Computed values

PBE run on fluorite calcium fluoride, (001) biaxial strain, ε = +0.5% finished: volume = 14.1 Å³ per atom [experiment: unstrained CaF2 (Fm-3m): volume 13.59 Å³/atom (298 K, diffraction)]
r²SCAN run on monoclinic HgSnSeTe (space group No. 6), (100) biaxial strain, ε = +0.8% finished: calculated band gap = 0.00 eV
SevenNet-l3i5 (machine-learned potential) run on LiHg2Al2 (space group P4/nmm) finished: formation energy = -0.03 eV per atom
HSE06@PBE run on AsSbSTe₂, ultrathin sheet, +3% in-plane biaxial strain finished: calculated smallest direct gap = 1.446 eV
PW91 run on RuNi2Cd (space group Fm-3m) finished: density of states within about 0.2 eV of the Fermi level = 1.313 states/eV per atom, mean Fermi velocity = 1.635 10⁵ m/s, spin polarisation near the Fermi level = -55.83 %, largest spin moment on one atom = 1.137 μB
r2SCAN+rVV10 run on orthorhombic Cd₅SSe₃Te (space group No. 44) finished: hole mass (harmonic mean over directions) = 0.259 m_e
SCAN run on orthorhombic Hg₃Sb (space group No. 47) finished: volume = 25.6 Å³ per atom
r²SCAN run on orthorhombic Pt₆Zr₅Hf₅ (space group No. 38), (001) biaxial strain, ε = +0.5% finished: density of states within about 0.4 eV of the Fermi level = 0.823 states/eV per atom, energy relative to the unstrained cell = 0.794 meV/atom, mean in-plane stress, positive in tension = 1.272 GPa
MACE-MPA-0 (machine-learned potential) run on Fe3Ni3Se8 (space group C2/m), -3% biaxial strain in the (001) plane finished: volume = 16.2 Å³ per atom
SevenNet-l3i5 (machine-learned potential) run on hexagonal YGdTe₂ (space group No. 187), (112̄0) biaxial strain, ε = -1.2% finished: volume = 29.9 Å³ per atom
PET-MAD-S 1.6 (machine-learned potential) run on MnP-type nickel germanide, uniaxial strain ε = +0.8% along [100] finished: energy relative to the unstrained cell = 0.223 meV/atom, uniaxial stress, positive in tension = 0.670 GPa
rVV10 run on triclinic PtPdSe₄O₁₀ (space group No. 2) finished: calculated band gap = 0.66 eV
revPBE run on tetragonal AlZn₂Mn₃ (space group No. 123) finished: density of states within about 0.2 eV of the Fermi level = 0.708 states/eV per atom, spin polarisation near the Fermi level = -48.31 %, largest spin moment on one atom = 3.059 μB
r2SCAN+SOC run on triclinic Ge₂BiSbTe₅ (space group No. 1), P1 chemical order, 33% hetero-pairs (remark: doubtful: it includes the strain energy of another functional's geometry) finished: formation energy = -0.05 eV per atom
AM05 run on monoclinic WNbSi₄ (space group No. 12) finished: density of states within about 0.2 eV of the Fermi level = 0.259 states/eV per atom
HSE06@PBE run on germanium monosulfide, ultrathin sheet finished: electron affinity = 2.98 eV
PET-OMat-S (machine-learned potential) run on C11b niobium disilicide, (001) biaxial strain, ε = +0.5% finished: volume = 15.0 Å³ per atom [experiment: unstrained NbSi2 (P6222): volume 14.60 Å³/atom (diffraction)]
PBEsol+SOC run on tetragonal KCsBrI (space group No. 99) finished: mean electron effective mass = 0.36 electron masses
PBEsol run on GaSbP6 (space group R3m), +2% biaxial strain in the (0001) plane finished: density of states within about 0.2 eV of the Fermi level = 0.187 states/eV per atom, energy relative to the unstrained cell = 6.133 meV/atom, mean in-plane stress, positive in tension = 2.635 GPa
PBE+D3(BJ) run on WSTe (space group Pm) finished: density = 9.098 g/cm³, mean distance to the nearest neighbour = 2.509 Å
PBE run on hexagonal ReWS₄ (space group No. 187) finished: net magnetic moment = 0.03 μB per atom
PET-OMAD-S (machine-learned potential) run on Co2ZrSi2 (space group I4/mmm), +1.5% biaxial strain in the (001) plane finished: energy relative to the unstrained cell = 5.962 meV/atom, mean in-plane stress, positive in tension = 4.741 GPa
PBE+D3(BJ) run on Hf2SSe2Te (space group Cm) finished: volume = 25.1 Å³ per atom
r²SCAN run on monoclinic Cr₃Fe₂Ba₅O₁₄ (space group No. 8) finished: largest spin moment on one atom = 3.890 μB
SevenNet-l3i5 (machine-learned potential) run on TaNbP2 (space group Imm2), +1.6% biaxial strain in the (001) plane, other dimensions held (remark: without LO-TO splitting) finished: highest zone-center phonon frequency = 312 cm⁻¹
optB86b-vdW run on CoPtNi6Si8 (space group Pm), at 10 GPa finished: calculated band gap = 0.00 eV
PBE run on monoclinic TiHf₃N₄ (space group No. 12), (010) biaxial strain, ε = -0.75% finished: lattice constant a = 10.42 Å, lattice constant b = 3.192 Å, lattice constant c = 5.464 Å, density = 11.86 g/cm³, mean distance to the nearest neighbour = 2.208 Å, shortest distance from Hf to its first shell of neighbours = 2.199 Å
PBE run on monoclinic sodium bismuth titanate (space group No. 12) finished: shortest distance from Bi to another atom = 2.328 Å
PBEsol run on cubic CdMg₃O₄ (space group No. 221), pressure: 3 GPa finished: lattice constant a = 4.368 Å, density = 4.967 g/cm³, mean distance to the nearest neighbour = 2.184 Å, shortest distance from Mg to its first shell of neighbours = 2.184 Å, longest distance from Mg to its first shell of neighbours = 2.184 Å, change in volume = -1.845 %
PBE+D3 run on rhombohedral GaInSe₂ (space group No. 160) (remark: without LO-TO splitting) finished: highest zone-center phonon frequency = 268 cm⁻¹
HSE06 run on hexagonal SiSn (space group No. 186) finished: calculated smallest direct gap = 0.693 eV
PBEsol run on rhombohedral NbSiC₂ (space group No. 160), uniaxial strain ε = +1.5% along [11̄00] finished: volume = 12.2 Å³ per atom